Computed values

In experiments on Ag (Fm-3m), the volume is 16.87 Å³/atom (diffraction). When cubic Ag in Im3̄m, No. 229 is calculated with SCC-DFTB (tight binding), the average volume per atom is 19.3 Å³ per atom.

Experimentally, unstrained InN (P63mc) has a volume of 15.39 Å³/atom (diffraction). When InN ((0001) in-plane biaxial strain of +1.5%) is calculated with GFN1-xTB (tight binding), the average volume per atom is 17.7 Å³ per atom.

We ran DFT (PBEsol) on tetragonal TiMoC in I4̄m2, No. 119 and found that its average volume per atom is 12.6 Å³ per atom.

As measured, Zr2Si (I4/mcm) has a volume of 19.39 Å³/atom (diffraction). We ran DFT (LDA) on tetragonal Zr₂Si in I4/mcm, No. 140 and found that its average volume per atom is 18.5 Å³ per atom.

When unstrained SrSe (Fm-3m) is measured, the volume is 30.23 Å³/atom (diffraction). We ran WC on rock salt SrSe ((001) in-plane biaxial strain of +1.5%) and found that its average volume per atom is 30.5 Å³ per atom.

In experiments on LuAuSn (F-43m), the volume is 23.58 Å³/atom (diffraction). We ran DFT (PBEsol) on half-Heusler LuAuSn and found that its average volume per atom is 23.5 Å³ per atom.

We ran BLYP+D3 on tetragonal GaAl₂Sb₂As in I4̄m2, No. 119 and found that its average volume per atom is 28.4 Å³ per atom.

When trigonal In₂AlN₃ in P3m1, No. 156 is calculated with PET-OMAD-S (machine-learned potential), the average volume per atom is 13.8 Å³ per atom.

Experiment gives Ru (P63/mmc) at ambient pressure a volume of 13.55 Å³/atom (diffraction). When Ru (at a pressure of 3 GPa) is calculated with GFN1-xTB (tight binding), the average volume per atom is 13.9 Å³ per atom.

Measurements on ZnS (F-43m) at ambient pressure find a volume of 20.51 Å³/atom (diffraction). When zinc-blende ZnS in F-43m (at 3 GPa) is calculated with r²SCAN+D3(BJ), the average volume per atom is 18.5 Å³ per atom.

In experiments on unstrained ZnO (P63mc), the volume is 11.80 Å³/atom (diffraction). When B3 ZnO (ε_[110] = +2.4%, uniaxial) is calculated with PBE+D3(BJ), the average volume per atom is 12.2 Å³ per atom.

In experiments on Ti (P63/mmc), the volume is 17.66 Å³/atom (diffraction). We ran DFT (PBE) on omega-Ti and found that its average volume per atom is 17.1 Å³ per atom.

We ran LAK on tetragonal InAlSb₂ in P4̄m2, No. 115 and found that its average volume per atom is 33.9 Å³ per atom.

When GaP (F-43m) is measured, the volume is 20.24 Å³/atom (diffraction). When zinc-blende GaP in F-43m is calculated with LAK, the average volume per atom is 21.0 Å³ per atom.

In the lab, TiNiSn (F-43m) shows a volume of 17.47 Å³/atom (diffraction). We ran DFT (PBE) on half-Heusler TiNiSn in F-43m and found that its average volume per atom is 17.5 Å³ per atom.

In experiments on VSi2 (P6422), the volume is 12.82 Å³/atom (diffraction). We ran DFT (PBE) on hexagonal VSi₂ and found that its average volume per atom is 12.9 Å³ per atom.